Within DFT-HSE06, Cd2Zn3Se5 (11-20) (space group #160) (film thickness 6.1 Å) is found to have an electron affinity of 3.6 eV.
A substitutional Cu impurity at the In site (Cu_In) in D019 Ti3In (doped with 25% copper) was studied in DFT-PBEsol, where its density of states within about 0.4 eV of the Fermi level equals 1.359 states/eV per atom.
A neutral Br interstitial in TlCdSbBr6 (space group P312) (27-atom cell) was studied in DFT-r2SCAN, where its calculated widest gap near the Fermi level equals 2.801 eV and its calculated gap between filled and empty levels equals 0.000 eV.
Within DFT-PBEsol, Hf3TiP4 (space group P3m1) is found to have a volume of 17 Å³/atom.
Pt2Ag3 (space group #139) was studied in HSE12, where its density of states within about 0.2 eV of the Fermi level equals 0.276 states/eV per atom.
Within DFT-HSE06, a substitutional Pt impurity at the Mg site (Pt_Mg) (site 1 of 2) in beta-MgMoO4 (space group #12) (substituted fraction x = 1/8) is found to have a calculated widest gap near the Fermi level of 2.617 eV, a calculated gap between filled and empty levels of 2.617 eV, a net spin moment of the cell of 2 μB and a largest spin moment on one atom of 1.324 μB. In experiments on undoped MgMoO4 (C2/m), the band gap is 4.97 eV (single crystal, optical absorption edge).
Ni4Zn (110) (space group #87) (film thickness 3.9 Å) was studied in DFT-HSE06 (remark: doubtful: the cells may be in different spin or electronic states, so their differences needn't come from the stated change), where its density of states within about 0.2 eV of the Fermi level equals 0.212 states/eV per atom, its spin polarisation near the Fermi level equals -11.25 % and its largest spin moment on one atom equals 1.016 μB.
Within DFT-PBEsol, the (010) surface of LuH2O2Cl (space group P21/m) (5.2 Å film) is found to have a calculated band gap of 4.3 eV.
Br substituting for Se (site 1 of 2) in MgAg2SiSSe3 (space group Cm) (1 in 12) was studied in TASK, where its net spin moment of the cell equals 0.992 μB and its largest spin moment on one atom equals 0.316 μB.
VW2GeSi5 (110) (space group #107) (film thickness 6.8 Å) was studied in rMS-RPBEl, where its density of states within about 0.2 eV of the Fermi level equals 0.691 states/eV per atom.
Within mBEEF, HfSi3Ge3C7 (space group #8) (remark: doubtful: it includes the strain energy of another functional's geometry) is found to have an energy of formation of 0.0 eV/atom.
A substitutional Sn impurity at the Pb site (Sn_Pb) in Pb2AlNbO6 (space group #225) (substituted fraction x = 1/8) was studied in PET-OMat-S (machine-learned potential), where its substitution energy equals 0.2 eV.
Within PET-MAD-S 1.6 (machine-learned potential), In3GaNAs3 (space group #1) is found to have a volume of 23 Å³/atom.
Sc3Ta2NbC6 (010) (space group #12) (film thickness 4.8 Å) was studied in PBEsol+DMFT, where its largest lasting moment of a d shell in the paramagnet equals 0.000 μB, its largest instantaneous moment of a d shell equals 1.631 μB and its mass enhancement of the quasiparticles equals 1.001.
HfSnTaSe6 (space group #146) was studied in SCAN+rVV10, where its volume equals 25 Å³/atom.
Within optPBE-vdW, a neutral vacant Ti site (Va_Ti) in TiTaCr4 (space group #216) (periodic cell with 24 atoms) is found to have a density of states within about 0.4 eV of the Fermi level of 0.842 states/eV per atom.